First-principles data

Hf$_{3}$Pt$_{2}$PdZnIn$_{2}$, film, in (010) orientation,, thickness ≈ 13 Å, indexed as {10-10} in the underlying hexagonal cell by vdW-DF-cx → near-Fermi-level density of states (DOS, window half-width ≈ 0.2 eV) 0.684 states/eV per atom
TiTe (titanium monotelluride) (P4/nmm), nanosheet, 3-layer-thick film by DFT-LDA → near-Fermi-level density of states (DOS, window half-width ≈ 0.2 eV) 0.859 states/eV per atom
NiHfAs$_{2}$ (P4/nmm), (100) surface, 7.6 Å thick layer by HSE06 hybrid DFT → near-Fermi-level density of states (DOS, window half-width ≈ 0.2 eV) 0.481 states/eV per atom
FePd2Ni6 (C2/m), (100) surface, 10.2 Å film by GGA-PBEsol → near-Fermi-level density of states (DOS, window half-width ≈ 0.2 eV) 1.253 states/eV per atom, spin polarisation in the vicinity of the Fermi level -76.46 %, highest spin magnetic moment among all atomic sites 2.884 μ_B
Ti$_{5}$Te (Cmmm), (100) surface, 6.0 Å thick layer by DFT-LDA → near-Fermi-level density of states (DOS, window half-width ≈ 0.2 eV) 1.461 states/eV per atom
CaIrB (C2/m), (100) surface, 3.5 Å film by r2SCAN meta-GGA (remark: doubtful) → near-Fermi-level density of states (DOS, window half-width ≈ 0.2 eV) 0.425 states/eV per atom
Sr2NbO4 (I4/mmm) by TASK → near-Fermi-level density of states (DOS, window half-width ≈ 0.2 eV) 0.403 states/eV per atom
Pt$_{8}$Pd (I4/mmm), (110) surface, 5.9 Å thick layer by HSE06 hybrid DFT → near-Fermi-level density of states (DOS, window half-width ≈ 0.2 eV) 0.921 states/eV per atom
SrLaAgIn (F-43m), (110) surface, 11.0 Å film by r2SCAN meta-GGA → near-Fermi-level density of states (DOS, window half-width ≈ 0.2 eV) 0.640 states/eV per atom
Ti$_{4}$MnCo$_{5}$ (P4/mmm) by r2SCAN meta-GGA → near-Fermi-level density of states (DOS, window half-width ≈ 0.2 eV) 0.432 states/eV per atom, spin polarisation in the vicinity of the Fermi level 64.97 %, polycrystalline shear modulus in the Voigt-Reuss-Hill approximation 91.52 GPa, Hill Young's modulus E$_{H}$ 230.6 GPa, elastic stiffness constant C$_{11}$ 267.4 GPa, elastic stiffness constant C$_{12}$ 110.9 GPa
TaCo$_{5}$Al$_{4}$ (P4/mmm) by GGA-PBEsol → near-Fermi-level density of states (DOS, window half-width ≈ 0.2 eV) 0.418 states/eV per atom, polycrystalline shear modulus in the Voigt-Reuss-Hill approximation 118.1 GPa, Hill Young's modulus E$_{H}$ 295.8 GPa, elastic stiffness constant C$_{11}$ 336.4 GPa, elastic stiffness constant C$_{12}$ 123.6 GPa, elastic stiffness constant C$_{13}$ 135.6 GPa
Mn$_{3}$Fe (P6$_{3}$/mmc) by DFT-LDA → near-Fermi-level density of states (DOS, window half-width ≈ 0.2 eV) 1.210 states/eV per atom
Sc2HfGe2 (P4/mbm), (100) surface, 7.1 Å film by HSEsol → near-Fermi-level density of states (DOS, window half-width ≈ 0.2 eV) 0.908 states/eV per atom
NaFeP (P4/nmm) by r2SCAN meta-GGA → near-Fermi-level density of states (DOS, window half-width ≈ 0.2 eV) 0.368 states/eV per atom
Mg$_{5}$AgIn$_{4}$ (P4/mmm), (110) surface, 4.6 Å thick layer by GGA-PBEsol → near-Fermi-level density of states (DOS, window half-width ≈ 0.2 eV) 0.493 states/eV per atom
MgScZr$_{2}$ (P4mm) by HSE03 → near-Fermi-level density of states (DOS, window half-width ≈ 0.2 eV) 0.979 states/eV per atom, average Fermi velocity 2.148 10⁵ m/s
YNiIn$_{2}$ (Cmcm), (001) surface, 10.9 Å thick layer by HSE06 hybrid DFT → near-Fermi-level density of states (DOS, window half-width ≈ 0.2 eV) 0.604 states/eV per atom
Mg$_{2}$CoSn (P6$_{3}$/mmc), (0001) surface, 8.6 Å thick layer by HSE06 hybrid DFT → near-Fermi-level density of states (DOS, window half-width ≈ 0.2 eV) 0.327 states/eV per atom
MgLaIrGe2 (I-4m2), (100) surface, 8.3 Å film by rev-vdW-DF2 → near-Fermi-level density of states (DOS, window half-width ≈ 0.2 eV) 0.632 states/eV per atom
Rb$_{2}$WF$_{4}$Cl$_{2}$ (C2/m) by r2SCAN meta-GGA → near-Fermi-level density of states (DOS, window half-width ≈ 0.2 eV) 1.124 states/eV per atom
Zr5In (Cmmm), (010) surface, 20.4 Å film by GGA-PBEsol → near-Fermi-level density of states (DOS, window half-width ≈ 0.2 eV) 1.311 states/eV per atom
Ni6Zn2N, (111) film, about 12 Å thick (on the ordered crystal's own axes), with Cu for the outermost Ni by HSE06 hybrid DFT → near-Fermi-level density of states (DOS, window half-width ≈ 0.2 eV) 0.382 states/eV per atom
NiAl$_{5}$, film, in (110) orientation,, thickness ≈ 8 Å, Co substituted for the outermost Al by r2SCAN meta-GGA → near-Fermi-level density of states (DOS, window half-width ≈ 0.2 eV) 0.548 states/eV per atom, spin polarisation in the vicinity of the Fermi level -31.22 %, highest spin magnetic moment among all atomic sites 1.801 μ_B
TiNbNi (Ima2) by r2SCAN meta-GGA → near-Fermi-level density of states (DOS, window half-width ≈ 0.2 eV) 1.023 states/eV per atom
TiTaSb (I4/mmm), (001) surface, 21.4 Å film by r2SCAN+SOC → near-Fermi-level density of states (DOS, window half-width ≈ 0.2 eV) 0.700 states/eV per atom
LaPtAuAl$_{2}$, film, in (100) orientation,, roughly 9 angstroms thick, using the ordered phase's crystallographic axes, outermost aluminum atoms replaced by cadmium by WC → near-Fermi-level density of states (DOS, window half-width ≈ 0.2 eV) 0.650 states/eV per atom
TiGe (Cmcm), (001) surface, 16.5 Å thick layer by GGA-PBEsol → near-Fermi-level density of states (DOS, window half-width ≈ 0.2 eV) 0.566 states/eV per atom
1T-tantalum ditelluride (P-3m1), nanosheet, 4-layer-thick film by LDA (VWN) → near-Fermi-level density of states (DOS, window half-width ≈ 0.2 eV) 0.631 states/eV per atom
CaMn$_{2}$Bi$_{2}$ (P2$_{1}$/m) by DFT-LDA (remark: not the ground state) → near-Fermi-level density of states (DOS, window half-width ≈ 0.2 eV) 0.657 states/eV per atom, spin polarisation in the vicinity of the Fermi level -20.57 %, highest spin magnetic moment among all atomic sites 3.808 μ_B [measured: CaMn2Bi2 (P-3m1): ordered moment 3.85 μB (for Mn, at 5 K, by neutron diffraction, on a powder)]
Zn3In, (001) film, about 8 Å thick by rMS-RPBEl → near-Fermi-level density of states (DOS, window half-width ≈ 0.2 eV) 0.313 states/eV per atom
Y$_{2}$CoAl (P4/mmm) by HSE06 hybrid DFT → near-Fermi-level density of states (DOS, window half-width ≈ 0.2 eV) 0.357 states/eV per atom, spin polarisation in the vicinity of the Fermi level 6.57 %, highest spin magnetic moment among all atomic sites 1.765 μ_B
Sc2BiS (R-3m), (11-20) surface, 3.8 Å film by HSE06 hybrid DFT → near-Fermi-level density of states (DOS, window half-width ≈ 0.2 eV) 0.437 states/eV per atom